First-principles data

intermetallic Ti2Ga in P-62m, no. 189 by DFT-HSE06 => volume 16 Å³/atom; vs experiment: Ti2Ga (P63/mmc): volume = 16.15 Å³/atom (diffraction)